Simulation summary

r2SCAN predicts that In$_2$Ga$_2$Co$_3$ in R-3m (-1.5% (10-10) biaxial strain) has a unit-cell edge length c of 19.36 Å, a calculated density of 8.902 g/cm3, an average distance from each atom to its closest neighbor of 2.418 Å, a distance from indium to the closest atom in its first coordination shell of 2.540 Å, a distance from In to its farthest first-shell neighbor of 3.239 Å and an ε$_⊥$ (normal to the (10-10) plane) of 1.540 %. HSE06 gives BiLiO$_3$ in R3c (lattice fixed to that of LiNbO$_3$) a calculated minimum direct band gap of 2.292 eV. Experimentally, unstrained BiLiO3 (Pccn) has an optical gap of 1.7 eV (diffuse reflectance). HSE06+D3(BJ) predicts that H$_5$NCl$_2$ in Imm2 has a calculated minimum direct band gap of 6.897 eV. PBEsol gives Na$_6$Tl$_3$SbAs$_2$O$_{12}$ in I222 an average electron effective mass of 1.50 m_e. N12 predicts that BaPt2BiSb in P21/m (on the lattice of BaAu2BiSb) (remark: doubtful) has a DOS near E$_F$ (about ±0.2 eV) of 0.596 states/eV per atom. PBEsol predicts that Np$_2$KS$_6$ in Immm has a formation energy of -1.1 eV atom⁻¹. PBEsol predicts that beta-BeO has a hole conductivity effective mass (directional harmonic mean) of 1.195 m_e. PBE0 gives AgAlGeS4 in I-4 an onset of the high-absorption region (α ≥ 10/μm) of 4.687 eV, a 589 nm reflectivity of 14.76 %, an index of refraction at 589 nm of 2.248, an Im(ñ) at 589 nm of 0.000, an index of refraction at 193 nm of 2.933 and an Im(ñ) at 193 nm of 1.001. r2SCAN gives PdPt$_2$NiSi$_4$ in Pm an average nearest-neighbor distance at the 10-coordinate Ni site of 2.577 Å. GLLB-SC predicts that C$_4$H$_6$I$_2$N$_2$Zn in Cmcm (under an applied pressure of 4 GPa) (remark: doubtful) has a hole conductivity effective mass (directional harmonic mean) of 0.720 m_e. PET-OMat-S+D3(BJ) (machine-learned potential) gives rutile SnO$_2$ in P4$_2$/mnm a volume of 12 Å³ per atom. Measurements on it find a volume of 11.91 Å³/atom (diffraction). HSE06+D3 gives Sc2BiSbSe6 in Cm an a-axis lattice constant of 19.35 Å, a b lattice parameter of 3.955 Å, a unit-cell edge length c of 6.854 Å, a calculated density of 5.703 g/cm3, an average distance from each atom to its closest neighbor of 2.706 Å and an interaxial angle β in the conventional cell of 96.83 °. r2SCAN gives SrAu2Al2 in P4/nmm a formation energy of -0.7 eV atom⁻¹. BEEF-vdW predicts that CdAu$_3$ in I4/mmm (uniaxially strained by +2% along [110]) has a calculated electronic band gap of 0.0 eV. HSE06 gives Pb$_2$HfCaO$_6$ in F-43m an onset of the high-absorption region (α ≥ 10/μm) of 4.973 eV, a 589 nm reflectivity of 13.34 %, an index of refraction at 589 nm of 2.151, an Im(ñ) at 589 nm of 0.000, an index of refraction at 193 nm of 2.186 and an Im(ñ) at 193 nm of 1.215. PBEsol predicts that HfCdN$_2$ in I4$_1$/amd has a formation energy of -0.9 eV atom⁻¹. HSE03 gives PbGe2Br6 in C2/m (remark: doubtful: the cells may differ in a second way, such as a distortion that only some of them made, so their differences needn't come from the stated change) a calculated minimum direct band gap of 3.926 eV. vdW-DF predicts that AlOsNbMg in F-43m has an incompressibility of 160 GPa. HSE06+D3 gives HfZr2S5Te in P1 (+2% biaxial strain in the (001) plane) a calculated minimum direct band gap of 1.969 eV, a hole conductivity effective mass (directional harmonic mean) of 0.834 m_e, an energy relative to the unstrained structure of 8.621 meV per atom and a mean in-plane stress σ$_∥$ (positive = tensile) of 2.668 GPa. HSE06 predicts that Bi$_2$Mg$_4$N in I4/mmm has a DOS near E$_F$ (about ±0.2 eV) of 0.256 states/eV per atom. EAM (force field) predicts that Ni$_3$Co$_3$Fe in I4mm has an incompressibility of 169 GPa. r2SCAN gives Pd$_3$Pt$_2$Si$_4$ in P3m1 (under an applied pressure of 2.5 GPa) an a-axis lattice constant of 3.586 Å, a unit-cell edge length c of 12.81 Å, a calculated density of 9.568 g/cm3, an average distance from each atom to its closest neighbor of 2.384 Å, a distance from silicon to the closest atom in its first coordination shell of 2.318 Å and a distance from Si to its farthest first-shell neighbor of 2.551 Å. MACE-MPA-0 (machine-learned potential) predicts that TaIr2Co in Amm2 has a lowest optical-branch frequency at the BZ center (negative for an imaginary mode) of 85.57 cm⁻¹. rev-vdW-DF2 gives HfO$_3$ in Cmcm (-0.5% (010) biaxial strain) a volume of 12 Å³ per atom. HSE06 gives NaIn2Cl3 in Immm a calculated electronic band gap of 2.4 eV. r2SCAN gives PbSnGe$_2$ in Pmc2$_1$ a formation energy of 0.2 eV atom⁻¹. vdW-DF-C09 gives LiAs$_3$O$_8$ in C2/m a calculated minimum direct band gap of 1.341 eV. PET-OMat-S (machine-learned potential) predicts that Rh$_2$Ta in Immm (lattice fixed to that of TaPd$_2$) has an incompressibility of 201 GPa. HSE06 gives L12 Pd$_3$Fe (under an applied pressure of 7.5 GPa) a volume of 14 Å³ per atom. r2SCAN+SOC predicts that Cd$_2$ZnFe$_3$ in P4/mmm has a net magnetization of 1.3 μ_B/atom. HSE06 predicts that In4GeSb2Se in I-42m has a volume of 32 Å³ per atom. MACE-MPA-0 (machine-learned potential) predicts that Hf2Ti2Cr3N7 in R3m has a lowest optical-branch frequency at the BZ center (negative for an imaginary mode) of 54.44 cm⁻¹.